First-principles data

Compound  Symmetry  Method  Remark  Result  experiment
Ag1 Ga1 Te3 Zn1  No. 20  HSE06 hybrid DFT  -  theoretical direct gap Eg^dir 1.46 eV  -
Cd5TeS4  I-4  HSE06 hybrid DFT  -  theoretical direct gap Eg^dir 1.90 eV; theoretical band gap with SOC 1.79 eV  CdS0.8Te0.2 (alloy): optical gap 2.0 eV (film, direct allowed transition, Tauc plot); CdS0.8Te0.2 (alloy, wurtzite, P63mc): optical gap 2.0 eV (film, direct allowed transition, optical transmission)
Mg3 Mo1 O6  No. 146  r2SCAN meta-GGA  -  theoretical direct gap Eg^dir 2.98 eV  -
Mg1 S1 Se1 Zn1  No. 160  HSE06 hybrid DFT  -  theoretical direct gap Eg^dir 2.98 eV; theoretical density 3.62 g/cm3; decomposition energy ΔEd (compound minus competing phases) 22 meV atom⁻¹  -
ErCuW2O8  P2/c  HSE06 hybrid DFT  4f levels left out  theoretical direct gap Eg^dir 2.27 eV  -
Be1 Cd3 Te4  No. 215  HSE06 hybrid DFT  -  theoretical direct gap Eg^dir 2.03 eV; theoretical band gap with SOC 1.73 eV; theoretical density 5.61 g/cm3; decomposition energy ΔEd (compound minus competing phases) 37 meV atom⁻¹  -
CuC6N5H4  No. 2  HSE06 hybrid DFT  -  theoretical direct gap Eg^dir 3.07 eV  -
Ba2S3  I41md  r2SCAN meta-GGA  -  theoretical direct gap Eg^dir 1.87 eV  -
As2Te3  P21/c  HSE06 hybrid DFT  -  theoretical direct gap Eg^dir 1.29 eV; theoretical band gap with SOC 1.07 eV  band gap 1.0 eV
Lu2O2S  P-3m1  HSE06 hybrid DFT  -  theoretical direct gap Eg^dir 4.20 eV; theoretical band gap with SOC 4.07 eV; theoretical density 8.87 g/cm3; decomposition energy ΔEd (compound minus competing phases) -88 meV atom⁻¹  optical gap 4.48 eV (at an unstated temperature, by diffuse reflectance, on a powder), density 9.02 g/cm³ (hexagonal)
Ge1 Mg1 O6 Te1  No. 102  HSE06 hybrid DFT  -  theoretical direct gap Eg^dir 3.17 eV  -
BaYCuFeO5  P4mm  r2SCAN meta-GGA  -  theoretical direct gap Eg^dir 0.96 eV  -